When HfMoSe₄ (space group P2/m) is calculated with PBE+D3(BJ), the energy of formation is -0.82 eV per atom.
When baddeleyite-type NbNO (space group P2<sub>1</sub>/c, monoclinic) (-1.5% [001] uniaxial strain) is calculated with PET-MAD-S 1.6 (machine-learned potential), the energy relative to the unstrained cell is 3.028 meV/atom and the uniaxial stress, positive in tension is -6.036 GPa.
When 2H-NbS<sub>2</sub> is calculated with rev-vdW-DF2, the lowest optical phonon at the zone centre (negative if imaginary) is 17.92 cm⁻¹.
We ran r²SCAN on CuAu-ordered GaInP2 (space group P-4m2) (remark: doubtful: it includes the strain energy of another functional's geometry) and found that its energy of formation is -0.42 eV per atom.
We ran PET-OMat-S (machine-learned potential) on Co<sub>2</sub>ReNbP<sub>2</sub> (space group Pmn2<sub>1</sub>, orthorhombic) and found that its volume is 12.4 Å³ per atom.
We ran DFT-LDA on Sn<sub>4</sub>C<sub>3</sub>Ge (space group P3m1, trigonal) and found that its density of states within about 0.2 eV of the Fermi level is 0.167 states/eV per atom.
We ran DFT-LDA on NbTaO<sub>5</sub> (space group P2/m, monoclinic) (remark: doubtful: it includes the strain energy of another functional's geometry) and found that its energy of formation is -3.09 eV per atom.
We ran GGA-PBEsol on AlFeLa<sub>2</sub>O<sub>6</sub> (space group P4/mmm, tetragonal) and found that its volume is 10.9 Å³ per atom.
We ran HSE06@PBE on 6H-SiC (space group P6<sub>3</sub>mc, hexagonal) (P = 12 GPa, initial structure P63mc, form 2) and found that its calculated smallest direct gap is 4.176 eV. Experimentally, SiC (cubic, F-43m) at ambient pressure has a smallest direct gap of 6.0 eV (300 K).
We ran DFT-LDA on bcc Fe (space group Im-3m, cubic) and found that its density of states within about 0.2 eV of the Fermi level is 0.905 states/eV per atom, its mean Fermi velocity is 4.214 10⁵ m/s, its spin polarisation near the Fermi level is 45.53 % and its largest spin moment on one atom is 2.192 μB. Experiment gives it an ordered moment of 2.2 μB (for Fe, by neutron scattering).
We ran PBE+D3(BJ) on LiAsO<sub>2</sub> (space group R-3m, rhombohedral) and found that its lowest optical phonon at the zone centre (negative if imaginary) is -189.7 cm⁻¹.
We ran GGA-PBEsol on Pd<sub>2</sub>GeSi (space group P2<sub>1</sub>/m, monoclinic) and found that its volume is 15.2 Å³ per atom.
We ran GGA-PBE on TiSiO<sub>4</sub> (space group Pmma, orthorhombic) (+1.5% biaxial strain parallel to (001)) and found that its energy relative to the unstrained cell is 2.511 meV/atom and its mean in-plane stress, positive in tension is 1.306 GPa.
We ran GGA-PBEsol on MoHfN<sub>2</sub> (space group Pmm2, orthorhombic) and found that its density of states within about 0.2 eV of the Fermi level is 0.085 states/eV per atom.
We ran SevenNet-l3i5 (machine-learned potential) on TeMoO<sub>6</sub> (space group Pmm2, orthorhombic) and found that its volume is 14.3 Å³ per atom.
We ran PBE+D3(BJ) on alpha-LiGaO2 (space group R-3m) (-1.5% uniaxial strain along [0001]) and found that its energy relative to the unstrained cell is 1.295 meV/atom and its uniaxial stress, positive in tension is -3.097 GPa.
We ran PW91 on SnGeN<sub>2</sub> (space group Ima2, orthorhombic) (+1% biaxial strain parallel to (001)) and found that its mean electron mass is 0.28 electron masses.
We ran GGA-PBEsol on AlN (+1% [0001] uniaxial strain) and found that its calculated smallest direct gap is 4.088 eV. Experiment gives unstrained AlN (P63mc) a band gap of 6.02 eV (298 K, direct).
We ran GGA-PBE on Rb2SrPbBr6 (space group P21/c) (-3.6% uniaxial strain along [100]) and found that its volume is 39.2 Å³ per atom.
When CuAuK<sub>6</sub>O<sub>2</sub> (space group P-6m2, hexagonal) is calculated with GGA-PBEsol, the energy of formation is -0.51 eV per atom.
When Ca<sub>2</sub>SrF<sub>6</sub> (space group P-3m1, trigonal) (-3.6% biaxial strain parallel to (0001)) is calculated with GGA-PBEsol, the static permittivity is 7.4.
We ran GGA-PBE on alpha-Si<sub>3</sub>N<sub>4</sub> (-1% biaxial strain parallel to (0001)) and found that its lattice constant a is 7.735 Å, its lattice constant c is 5.691 Å, its density is 3.160 g/cm³, its mean distance to the nearest neighbour is 1.733 Å, its shortest distance from N to its first shell of neighbours is 1.728 Å and its longest distance from N to its first shell of neighbours is 1.756 Å. In the lab, unstrained Si3N4 (α, P31c) shows a = 7.759, c = 5.613 Å and a density of 3.2 g/cm³ (300 K).
We ran GGA-PBEsol on PdCo<sub>3</sub>RuSi<sub>10</sub> (space group Imm2, orthorhombic) and found that its volume is 13.5 Å³ per atom.
When Cs3AgO (space group P63/mmc) is calculated with MACE-MPA-0+D3(BJ) (machine-learned potential), the bulk modulus is 12 GPa.
We ran PBE+D3(BJ)+SOC on a 2D form of InS (uniaxially strained by +2.4% along a shortest lattice vector, transverse dimensions unchanged) and found that its ionization potential is 6.23 eV.
We ran GGA-PBE on cubic antiperovskite Ca<sub>3</sub>NAs (with the lattice vectors of Ca<sub>3</sub>NP) and found that its mean distance to the nearest neighbour is 2.559 Å and its mean distance from the As site to its 12 nearest neighbours is 3.342 Å.
We ran GGA-PBE on Cd<sub>2</sub>Cs<sub>2</sub>Cl<sub>3</sub>I<sub>3</sub> (space group P-4m2, tetragonal) and found that its volume is 37.4 Å³ per atom.
When Ta<sub>2</sub>AsP (space group Imm2, orthorhombic) (-3% biaxial strain parallel to (001)) is calculated with GGA-PBE, the density of states within about 0.2 eV of the Fermi level is 0.133 states/eV per atom, the energy relative to the unstrained cell is 34.41 meV/atom and the mean in-plane stress, positive in tension is -11.10 GPa.
We ran GFN1-xTB (tight binding) on NiIr<sub>7</sub> (space group C2/m, monoclinic) and found that its volume is 14.9 Å³ per atom.
When Co<sub>2</sub>Zr (space group Fd-3m, cubic) (+1.5% biaxial strain parallel to (001)) is calculated with EAM (force field), the energy relative to the unstrained cell is 3.909 meV/atom and the mean in-plane stress, positive in tension is 2.945 GPa.
We ran MACE-MPA-0+D3(BJ) (machine-learned potential) on Cd3Hg3SSe5 (space group P3m1) and found that its volume is 28.7 Å³ per atom.
When a 2D form of BiSbSTe<sub>2</sub> (biaxial in-plane strain ε = +1.5%) is calculated with GGA-PBEsol, the mean distance to the nearest neighbour is 2.962 Å, the height between the outermost atoms is 6.789 Å, the shortest distance from S to its first shell of neighbours is 2.916 Å and the longest distance from S to its first shell of neighbours is 2.980 Å.